Simulation summary

Q: What does GW (G₀W₀@r2SCAN) give for Mg$_4$N$_2$Se in Cmcm?
A: The calculated minimum direct band gap is 2.206 eV.

Task: estimate the DD-r2SCANH result for ordered Cd$_{0.25}$Hg$_{0.25}$Zn$_{0.5}$S in R3m (-4.5% uniaxial strain along [11-20], other dimensions held).
Answer: calculated minimum direct band gap 1.954 eV

Q: What does AM05 give for AlWS$_3$O in P$\bar{1}$?
A: The heat of formation is -0.8 eV per atom.

Q: What does GGA-PBEsol give for GaAs in P4$_2$/mnm (+2.4% biaxial strain in the (001) plane) (remark: doubtful: the gap is so narrow that the bands may be crossed or inverted)?
A: The calculated band gap is 0.1 eV.
Measurements on unstrained GaAs (phase not stated) find a band gap of 1.42 eV (298 K, direct, high purity).

Q: What does GGA-PBEsol give for WLu$_2$Y$_4$O$_{12}$ in P$\bar{1}$?
A: The isotropic aggregate V$_S$ is 3.146 km s⁻¹ and the Debye temperature from elastic constants is 444.1 K.

Q: What does SOGGA11 give for layered CrLiO$_2$?
A: The maximum site-projected spin moment is 2.785 μ_B.
Experimentally, it has an ordered moment of 2.68 μB (for Cr, give or take 0.13).

Task: estimate the MACE-MPA-0 (machine-learned potential) result for AlO$_{3}$Ti in R-3, no. 148 (ε$_{biax}$ = +1% in the (0001) plane).
Answer: lowest q = 0 optical phonon frequency ν$_{opt}$ (minus sign if imaginary) 164.1 1/cm

Task: estimate the LDA result for SrZnSb in C2/m.
Answer: lowest q = 0 optical phonon frequency ν$_{opt}$ (minus sign if imaginary) 78.10 1/cm

Q: What does r²SCAN give for AlIn$_2$P$_2$As in P3m1 (-4.5% biaxial strain in the (0001) plane) (remark: without LO-TO splitting)?
A: The highest optical phonon frequency at Γ is 445 1/cm.

Task: estimate the PBEsol+D3 result for HgCsBrICl in P2$_1$/m.
Answer: hole conductivity effective mass (directional harmonic mean) 1.425 m_0

Q: What does r²SCAN give for BaSrTe2 in R-3m (+3% uniaxial strain along [11-20])?
A: The cell volume per atom is 41 Å3/atom.

Task: estimate the LDA result for HfTaF6 in Fm-3m (remark: doubtful: a missing or small moment may come from starting with too little spin, or none).
Answer: cell volume per atom 17 Å3/atom